[r²SCAN] orthorhombic perovskite monostrontium ruthenate: unit cell dimension a = 5.527 Å, cell length b = 7.851 Å, unit cell dimension c = 5.567 Å, ρ = 6.508 g/cm³, mean nearest-neighbour distance = 2.086 Å, minimum distance from O to its nearest neighbors = 1.986 Å [expt.: a = 5.532, b = 7.849, c = 5.572 Å (synchrotron powder X-ray diffraction, on the paper's own axes), density 6.484 g/cm³ (orthorhombic)]
[r²SCAN] Sr3RuS6 [R-3c]: unit cell dimension a = 11.62 Å, unit cell dimension c = 11.58 Å, ρ = 4.094 g/cm³, mean nearest-neighbour distance = 2.550 Å
[r²SCAN] Pd6Se [R-3m], +2% uniaxial strain along [1-100]: unit cell dimension a = 4.480 Å, unit cell dimension c = 19.00 Å, ρ = 11.06 g/cm³, mean nearest-neighbour distance = 2.632 Å, minimum distance from Pd to its nearest neighbors = 2.560 Å, d_max from Pd to its first coordination shell = 3.272 Å
[r²SCAN] Zr4Pt7Ge6 [Im-3m], under 2.5 GPa pressure: unit cell dimension a = 8.279 Å, ρ = 12.68 g/cm³, mean nearest-neighbour distance = 2.665 Å
[r2SCAN+D3(BJ)] C36H22Br3N10 [P-1], under 0.5 GPa pressure (remark: doubtful: two programs disagree under rVV10): unit cell dimension a = 7.047 Å, volumetric change = -4.519 % [expt.: C36H22Br3N10 (P-1): a = 7.238 Å (single crystal, 293 K, single-crystal X-ray diffraction, on the paper's own axes)]
[r²SCAN] Co6GaAl5 [Cmmm]: unit cell dimension a = 3.998 Å, cell length b = 11.99 Å, unit cell dimension c = 5.652 Å, ρ = 6.842 g/cm³, mean nearest-neighbour distance = 2.443 Å
[GGA-PBEsol] Ba2Rh2Zn [R-3m], -0.8% equibiaxial strain in (10-10): unit cell dimension a = 4.428 Å, unit cell dimension c = 28.04 Å, ρ = 5.744 g/cm³, mean nearest-neighbour distance = 2.702 Å, minimum distance from Rh to its nearest neighbors = 2.577 Å, d_max from Rh to its first coordination shell = 2.890 Å
[r²SCAN] ZrPdSi [Pnma], +3% equibiaxial strain in (001): unit cell dimension a = 6.834 Å, cell length b = 4.017 Å, unit cell dimension c = 7.463 Å, ρ = 7.319 g/cm³, mean nearest-neighbour distance = 2.605 Å, minimum distance from Zr to its nearest neighbors = 2.798 Å [expt.: ZrPdSi (Pnma): a = 6.59, b = 3.89, c = 7.57 Å (quoted from experiment, on the paper's own axes)]
[r²SCAN] Ti5Pd2NiSi8 [Pm], +1% equibiaxial strain in (001): unit cell dimension a = 6.408 Å, cell length b = 3.731 Å, unit cell dimension c = 9.733 Å, ρ = 5.258 g/cm³, mean nearest-neighbour distance = 2.458 Å, minimum distance from Ni to its nearest neighbors = 2.416 Å
[r²SCAN] Sn4Ge2S3Te3 [P2/m], under 4.5 GPa pressure: unit cell dimension a = 7.189 Å, cell length b = 4.064 Å, unit cell dimension c = 10.30 Å, ρ = 6.062 g/cm³, mean nearest-neighbour distance = 2.799 Å, minimum distance from S to its nearest neighbors = 2.701 Å
[r²SCAN] Pt3Cu4 [R3m], +2% biaxial strain in the (0001) plane: unit cell dimension a = 2.747 Å, unit cell dimension c = 43.94 Å, ρ = 14.57 g/cm³, mean nearest-neighbour distance = 2.569 Å, minimum distance from Pt to its nearest neighbors = 2.619 Å, d_max from Pt to its first coordination shell = 2.878 Å
[HSE] In3Ga4P6As [R3m]: unit cell dimension a = 4.015 Å, unit cell dimension c = 69.12 Å, ρ = 4.563 g/cm³, mean nearest-neighbour distance = 2.424 Å, minimum distance from Ga to its nearest neighbors = 2.361 Å, d_max from Ga to its first coordination shell = 2.460 Å
[r²SCAN] In4Ga3P6Sb [R3m]: unit cell dimension a = 4.110 Å, unit cell dimension c = 70.63 Å, ρ = 4.706 g/cm³, mean nearest-neighbour distance = 2.473 Å
[HSE] NaSrTiBiO6 [F-43m]: unit cell dimension a = 7.985 Å, ρ = 6.046 g/cm³, mean nearest-neighbour distance = 2.128 Å
[rVV10] C3H9ISn [P21/m]: unit cell dimension a = 6.638 Å, cell length b = 8.163 Å, unit cell dimension c = 6.822 Å, ρ = 2.614 g/cm³, mean nearest-neighbour distance = 1.297 Å, β angle of the conventional unit cell = 92.31 deg
[HSE06+D3] C5FeO5 [C2/c]: unit cell dimension a = 11.73 Å, cell length b = 6.743 Å, unit cell dimension c = 9.303 Å, ρ = 1.860 g/cm³, mean nearest-neighbour distance = 1.202 Å, β angle of the conventional unit cell = 108.1 deg [expt.: a = 11.71, b = 6.8, c = 9.28 Å (X-ray diffraction, on the paper's own axes)]
[r2SCAN+D3(BJ)] NbSe2 (niobium(IV) selenide) [P63mc], uniaxial strain ∥ [11-20]: +0.5%: unit cell dimension a = 3.461 Å, unit cell dimension c = 25.20 Å, ρ = 6.354 g/cm³, mean nearest-neighbour distance = 2.594 Å, minimum distance from Nb to its nearest neighbors = 2.591 Å, d_max from Nb to its first coordination shell = 2.604 Å [expt.: unstrained NbSe2 (P63/mmc): density 6.3 g/cm³]
[GGA-PBEsol] MnFe5PtPd [Amm2]: unit cell dimension a = 3.136 Å, cell length b = 8.069 Å, unit cell dimension c = 7.975 Å, ρ = 10.46 g/cm³, mean nearest-neighbour distance = 2.528 Å
[r²SCAN] Ta3Co5 [Cmmm], at 4 GPa: unit cell dimension a = 6.812 Å, cell length b = 7.751 Å, unit cell dimension c = 3.853 Å, ρ = 13.67 g/cm³, mean nearest-neighbour distance = 2.502 Å, minimum distance from Ta to its nearest neighbors = 2.456 Å
[r²SCAN] Mn2Pd4InSb [R-3m]: unit cell dimension a = 4.530 Å, unit cell dimension c = 22.16 Å, ρ = 9.765 g/cm³, mean nearest-neighbour distance = 2.751 Å
[HSE] Be2ZnCd2SSe4 [P1], ordered Cm structure with 42% unlike-atom pairs: unit cell dimension a = 3.921 Å, cell length b = 5.558 Å, unit cell dimension c = 10.60 Å, ρ = 4.977 g/cm³, mean nearest-neighbour distance = 2.310 Å
[HSE] ZrSiS4 [I41/amd], under 4 GPa pressure: unit cell dimension a = 8.154 Å, unit cell dimension c = 7.282 Å, ρ = 3.397 g/cm³, mean nearest-neighbour distance = 2.178 Å, minimum distance from S to its nearest neighbors = 2.091 Å, d_max from S to its first coordination shell = 2.091 Å
[GGA-PBEsol] Sr2FeCrSe6 [Fm-3m], under 4 GPa pressure: unit cell dimension a = 9.524 Å, ρ = 5.820 g/cm³, mean nearest-neighbour distance = 2.569 Å, minimum distance from Cr to its nearest neighbors = 2.397 Å, d_max from Cr to its first coordination shell = 2.397 Å, volumetric change = -5.622 %
[r²SCAN] Ni2Pd4Ge3 [Amm2], +1% biaxial strain in the (001) plane: unit cell dimension a = 3.202 Å, cell length b = 11.97 Å, unit cell dimension c = 6.661 Å, ρ = 9.895 g/cm³, mean nearest-neighbour distance = 2.459 Å, minimum distance from Ni to its nearest neighbors = 2.551 Å
[GGA-PBEsol] D019 MoCo3: unit cell dimension a = 5.040 Å, unit cell dimension c = 4.029 Å, ρ = 10.22 g/cm³, mean nearest-neighbour distance = 2.462 Å, minimum distance from Mo to its nearest neighbors = 2.510 Å, d_max from Mo to its first coordination shell = 2.520 Å [expt.: a = 5.13, c = 4.119 Å (κ, MgCd3 type)]
[GGA-PBEsol] VTe (vanadium monotelluride) [Cmcm], -1% equibiaxial strain in (001): unit cell dimension a = 4.149 Å, cell length b = 7.116 Å, unit cell dimension c = 5.585 Å, ρ = 7.193 g/cm³, mean nearest-neighbour distance = 2.762 Å, strain perpendicular to the (001) plane = 1.839 %
[r²SCAN] L12 Mn3Ge [Pm-3m], -0.8% equibiaxial strain in (111): unit cell dimension a = 3.768 Å, ρ = 7.368 g/cm³, mean nearest-neighbour distance = 2.655 Å, minimum distance from Ge to its nearest neighbors = 2.655 Å, d_max from Ge to its first coordination shell = 2.675 Å, strain perpendicular to the (111) plane = 0.303 % [expt.: unstrained Mn3Ge (Pm-3m): a = 3.802 Å (powder, X-ray Rietveld refinement)]
[GGA-PBEsol] ThCr2Si2-type NpFe2Ge2 (remark: doubtful): unit cell dimension a = 3.963 Å, unit cell dimension c = 9.726 Å, ρ = 10.74 g/cm³, mean nearest-neighbour distance = 2.458 Å [expt.: a = 3.918 Å (ThCr2Si2 type)]
[HSE] CsK2AsO4 [I-42m]: unit cell dimension a = 6.407 Å, unit cell dimension c = 8.038 Å, ρ = 3.523 g/cm³, mean nearest-neighbour distance = 2.134 Å, minimum distance from Cs to its nearest neighbors = 3.272 Å, d_max from Cs to its first coordination shell = 3.361 Å
[r²SCAN] WMoRu5Ir [Amm2]: unit cell dimension a = 4.340 Å, cell length b = 5.474 Å, unit cell dimension c = 9.472 Å, ρ = 14.43 g/cm³, mean nearest-neighbour distance = 2.677 Å
[r²SCAN] ordered Y3Ru2Zn0.5Cd0.5 [P4/mmm], uniaxial strain ∥ [001]: -0.75%: unit cell dimension a = 3.439 Å, unit cell dimension c = 42.86 Å, ρ = 7.308 g/cm³, mean nearest-neighbour distance = 2.965 Å, minimum distance from Ru to its nearest neighbors = 2.900 Å, d_max from Ru to its first coordination shell = 2.991 Å
[r²SCAN] Mg2CoSn [P63/mmc], +1% biaxial strain in the (0001) plane: unit cell dimension a = 4.434 Å, unit cell dimension c = 8.582 Å, ρ = 5.143 g/cm³, mean nearest-neighbour distance = 2.678 Å, minimum distance from Mg to its nearest neighbors = 2.797 Å, d_max from Mg to its first coordination shell = 2.988 Å